{"compound": "fluorite-type tin(IV) oxide", "method": "SCAN+rVV10", "ΔEf [eV atom⁻¹]": -1.68, "experiment": "SnO2 (tetragonal, P42/mnm): formation enthalpy = -2.01 eV/atom (293 K)"}
{"compound": "RbSrBi", "space_group": "P4/nmm", "method": "PBEsol", "mean atomic volume [Å3/atom]": 46.4}
{"compound": "antiperovskite Ca3SnO", "method": "CHGNet 0.3.0 (machine-learned potential)", "remark": "without LO-TO splitting", "ω_max(Γ) [cm^-1]": 145}
{"compound": "FeGa2", "space_group": "Fddd, orthorhombic", "method": "r2SCAN+rVV10", "electron effective mass [m_0]": 4.64}
{"compound": "Zr2S2SeTe", "space_group": "P3m1, trigonal", "system": "+0.5% (0001) biaxial strain", "method": "HSE06+D3(BJ)", "mean atomic volume [Å3/atom]": 23.8}
{"compound": "ordered MgTe0.5Se0.5", "space_group": "P4/mmm, tetragonal", "method": "HSE06", "theoretical energy gap [eV]": 1.43}
{"compound": "Sr2Pb", "space_group": "Fm-3m, cubic", "method": "r2SCAN", "ΔEf [eV atom⁻¹]": -0.70}
{"compound": "2H-metallic silver", "system": "shear strain of +2.25% between the [11-20] and [0001] directions", "method": "PBEsol", "min. optical phonon freq. at Γ (imag. as negative) [cm^-1]": 67.80}
{"compound": "AgV4GaC2", "space_group": "P-6m2", "method": "PBEsol", "remark": "without LO-TO splitting", "ω_max(Γ) [cm^-1]": 731}
{"compound": "yttrium sesquioxide", "space_group": "R-3c, rhombohedral", "method": "PET-OMAD-S (machine-learned potential)", "mean atomic volume [Å3/atom]": 14.3, "experiment": "Y2O3 (Ia-3): volume = 14.87 Å³/atom (diffraction)"}
{"compound": "HfNb3Ti2N6", "space_group": "P3m1, trigonal", "method": "HSE06", "theoretical energy gap [eV]": 0.00}
{"compound": "CdMg2S2Se", "space_group": "R3m, rhombohedral", "method": "GW (G₀W₀@r2SCAN)", "theoretical energy gap [eV]": 3.00}
{"compound": "MgAg2Cu", "space_group": "I4/mmm, tetragonal", "system": "-2.4% (110) biaxial strain", "method": "PBEsol", "mean atomic volume [Å3/atom]": 15.3}
{"compound": "ordered Sn0.5Si0.5As", "space_group": "I-42d, tetragonal", "method": "HSE06", "theoretical energy gap [eV]": 0.00}
{"compound": "VInO3", "space_group": "R-3, rhombohedral", "method": "AM05", "magnetic moment [μB per atom]": 0.40}
{"compound": "CoAl7", "space_group": "Fm-3m, cubic", "system": "fixed CoPd7 cell", "method": "PBEsol", "min. optical phonon freq. at Γ (imag. as negative) [cm^-1]": 101.3}
{"compound": "Sn3Si6C", "space_group": "Imm2, orthorhombic", "method": "HSE06", "vt (polycrystal) [km s⁻¹]": 3.548, "Debye temperature from elastic constants [K]": 420.5}
{"compound": "BaGa4", "space_group": "I4/mmm, tetragonal", "method": "r2SCAN", "ρλ along the c-axis [10⁻¹⁶ Ω m²]": 31.47}
{"compound": "HfPdNi2Ge2", "space_group": "P4mm, tetragonal", "system": "+2% (001) biaxial strain", "method": "r2SCAN", "ρab (phonon-limited, 300 K) [μΩ-cm]": 57.64, "phonon-limited resistivity along the c axis at room temperature [μΩ-cm]": 96.38, "electron-phonon coupling constant λ": 0.960, "electron MFP at room temperature [nm]": 1.895}
{"compound": "Sr2AsI", "space_group": "R-3m", "method": "PBEsol", "remark": "without LO-TO splitting", "ω_max(Γ) [cm^-1]": 152}
{"compound": "titanium nitride bromide", "space_group": "R-3m, rhombohedral", "method": "optB88-vdW", "mean atomic volume [Å3/atom]": 16.5, "experiment": "TiNBr (Pmmn): volume = 18.26 Å³/atom (diffraction)"}
{"compound": "ordered ZnS0.75Te0.25", "space_group": "R3m, rhombohedral", "system": "uniaxial ε_[0001] = -4.5%, ε⊥ = 0", "method": "PBEsol", "strain energy per atom [meV per atom]": 18.01, "σ (uniaxial, tension positive) [GPa]": -6.140}
{"compound": "GaSiO3", "space_group": "P-31m, trigonal", "method": "HSE06", "theoretical minimum direct band gap [eV]": 5.225}
{"compound": "ZrMoN", "space_group": "P4/nmm", "system": "at 8 GPa", "method": "MACE-MPA-0 (machine-learned potential)", "remark": "without LO-TO splitting", "ω_max(Γ) [cm^-1]": 576}
{"compound": "TaMo2W3", "space_group": "P4/mmm, tetragonal", "system": "fixed TaNb2W3 cell", "method": "PBEsol", "density of states N(E) averaged over approximately EF ± 0.2 eV [states/eV per atom]": 0.461, "free-carrier plasma energy averaged over all directions [eV]": 6.699, "bare in-plane plasma frequency ωp,ab [eV]": 6.751, "unscreened plasma frequency along c [eV]": 6.592, "bulk resistivity × MFP, directional mean [10⁻¹⁶ Ω m²]": 9.284, "resistivity–mean free path product in the basal plane [10⁻¹⁶ Ω m²]": 9.336}
{"compound": "Na2SnZrSe2S2", "space_group": "P2/m, monoclinic", "method": "SevenNet-l3i5 (machine-learned potential)", "vt (polycrystal) [km s⁻¹]": 2.115, "Debye temperature from elastic constants [K]": 241.3}
{"compound": "Ga7AlN5As3", "space_group": "P3m1, trigonal", "system": "ε_biax = -4.5% in the (0001) plane, all other strains zero", "method": "PBEsol", "density of states N(E) averaged over approximately EF ± 0.4 eV [states/eV per atom]": 0.110, "strain energy per atom [meV per atom]": 57.79, "average in-plane normal stress (+ tensile, − compressive) [GPa]": -15.19}
{"compound": "SrZnGa4", "space_group": "P6/mmm, hexagonal", "method": "HSE06", "theoretical energy gap [eV]": 0.00}
{"compound": "Sr6ZrO8", "space_group": "Fm-3m, cubic", "method": "PBEsol", "static dielectric constant": 14.8}
{"compound": "Cs2KNa3H4F2", "space_group": "C2", "method": "r2SCAN", "ΔEf [eV atom⁻¹]": -1.12}
{"compound": "In2Ga4N4SbAs", "space_group": "C2, monoclinic", "method": "HSE06", "ΔEf [eV atom⁻¹]": -0.05}
{"compound": "Sr3Bi2O4Te2", "space_group": "R-3m, rhombohedral", "method": "HSE06+D3(BJ)", "mean atomic volume [Å3/atom]": 20.6}